First-principles data

- ordered Si0.5Ge0.25Sn0.25 [R3m, rhombohedral]: GGA-PBE lattice constant a 4.113 angstrom, c-axis lattice parameter 20.34 angstrom
- δ-Al3Ni2 [P-3m1, trigonal], Ga substitutional on Al (6-fold site), 1 in every 18 substituted: GGA-PBE lattice constant a 4.034 angstrom, c-axis lattice parameter 4.935 angstrom, average bond length at the dopant site (6 nearest neighbors) 2.441 angstrom, relative variation of the volume per atom 0.230 %
- TiGeO4 [Cmmm, orthorhombic]: GGA-PBEsol lattice constant a 6.403 angstrom, b-axis length 6.429 angstrom, c-axis lattice parameter 2.894 angstrom, density 5.144 g/cm^3, ⟨dNN⟩ 1.912 angstrom, minimum interatomic distance 1.898 angstrom
- Sr2Pd2In [C2/c], Pb substituting for In, 25% Pb: r²SCAN lattice constant a 10.49 angstrom, b-axis length 6.038 angstrom, c-axis lattice parameter 8.401 angstrom, average bond length at the dopant site (4 nearest neighbors) 2.849 angstrom, relative variation of the volume per atom 0.665 %
- ordered Sn0.125Ge0.125Si0.75 [P-42m, tetragonal]: GGA-PBEsol lattice constant a 5.595 angstrom, c-axis lattice parameter 5.604 angstrom
- ordered In0.5Ga0.5P [R-3m, rhombohedral], O substitutional on P, 1 in every 14 substituted: GGA-PBE lattice constant a 3.765 angstrom, c-axis lattice parameter 18.64 angstrom, average bond length at the dopant site (6 nearest neighbors) 2.674 angstrom, relative variation of the volume per atom -0.452 %
- W3MoSe4Te4 [Pm, monoclinic]: r2SCAN+rVV10 lattice constant a 6.090 angstrom, b-axis length 3.387 angstrom, c-axis lattice parameter 14.34 angstrom
- ThCr2Si2-type BaRu2As2 [I4/mmm, tetragonal]: GGA-PBEsol lattice constant a 4.148 angstrom, c-axis lattice parameter 12.11 angstrom, density 7.801 g/cm^3, ⟨dNN⟩ 2.618 angstrom, minimum interatomic distance 2.413 angstrom; vs lab value: a = 4.152, c = 12.25 Å (ThCr2Si2-type tetragonal, 300 K, powder XRD)